Computed values

Task: estimate the r²SCAN result for LiSbF6 (space group R-3).
Answer: net moment 0.00 μB per atom

Q: What does r²SCAN give for V2PtC (space group P63/mmc)?
A: The bulk modulus is 259 GPa.

Q: What does GGA-PBEsol give for MgNi2Sb (space group Fm-3m)?
A: The bulk modulus is 127 GPa.

Q: What does HSE give for In5As3Se3 (space group Pmm2)?
A: The computed band gap is 0.84 eV.

Q: What does r2SCAN+rVV10 give for AcSb (space group Fm-3m)?
A: The surface energy of the lowest termination of (111) is 1.353 J/m².

Q: What does an estimate of Ce³⁺'s light (PBEsol ΔSCF and a learned potential's force constants) give for Sr3B2S6 (space group C2/c)?
A: The estimated Stokes shift of Ce³⁺ is 0.38 eV and the estimated width of each of Ce³⁺'s two emission bands at 300 K is 238 meV.

Task: estimate the r²SCAN result for a (103)-oriented surface of Nb3Tc (space group P4/mmm).
Answer: surface energy 2.78 J/m²

Q: What does r²SCAN give for Pd5Cu2Au5 (space group C2/m)?
A: The density is 14.73 g/cm³, the energy above competing phases is 17 meV/atom, the cohesive energy is 3.90 eV/atom and the states at Fermi level is 0.41 per eV per atom.

Task: estimate the r²SCAN result for a (110)-oriented surface of kesterite-type CuZn2InS4.
Answer: surface energy 0.96 J/m²

Q: What does HSE06+D3 give for TlSb15Br48 (space group Cm)?
A: The energy of formation is -0.61 eV per atom.

Q: What does an optimally tuned hybrid (PBE-based, with a spin-orbit correction) give for pyrite-type CdSe2?
A: The computed excess of the least direct gap over the band gap, by the optimally tuned hybrid is 0.22 eV.

Q: What does r2SCAN+rVV10 give for LiSn3Te4 (space group Cmmm) (remark: 39% if the elements aren't told apart)?
A: The share of the equilibrium shape on its main form of face is 20 %.

Q: What does r²SCAN give for a (110)-oriented surface of Ni2GaGe3 (space group C2221) (spin-restricted)?
A: The work function is 4.72 eV.

Task: estimate the r²SCAN result for the (100) surface of V5Mn6Ga (space group Immm).
Answer: surface energy 2.07 J/m²

Q: What does r2SCAN+U+rVV10 give for Ni(ClO4)2 (space group R-3)?
A: The exfoliation energy is 12.13 meV/Å².

Task: estimate the GGA-PBEsol result for MgNi5As2 (space group Immm).
Answer: density 7.46 g/cm³, energy above competing phases 55 meV/atom and states at Fermi level 0.61 per eV per atom

Task: estimate the RPBE result for a (20-1)-oriented surface of Hf2Sb3Te (space group Cm).
Answer: adsorption energy of H by RPBE 0.168 eV

Q: What does HSE give for CaTiO3 (space group P63/mmc)?
A: The computed band gap is 3.49 eV.
As measured, CaTiO3 (Pnma) has a band gap of 3.2 eV (powder, 295 K, UV-vis absorption).

Q: What does BEEF-vdW, on RPBE's structures give for the (010) surface of Ti5Si4 (space group Pnma)?
A: The adsorption energy of H by BEEF-vdW is -0.74 eV, the adsorption energy of OH by BEEF-vdW is -1.73 eV and the adsorption energy of H less that of OH by BEEF-vdW is 0.99 eV.

Q: What does r²SCAN give for a (111)-oriented surface of LiMgAg3 (space group P4/mmm)?
A: The surface energy is 0.89 J/m².

Q: What does r²SCAN give for a (001)-oriented surface of SrCeIr4Ge4 (space group P4/mmm)?
A: The surface energy is 1.02 J/m².

Task: estimate the HSEsol result for Ga27As26N (space group P1).
Answer: net moment 0.00 μB per atom

Q: What does r²SCAN give for the (100) surface of YFe4Al8 (space group I4/mmm) (remark: on the Al side of (100), nearest to Al and Fe)?
A: The energy of H2O's fragments side by side in r2SCAN is -1.23 eV.

Task: estimate the r²SCAN result for Hf24Mo8C32O (space group P1) (spin-restricted).
Answer: energy of formation -0.81 eV per atom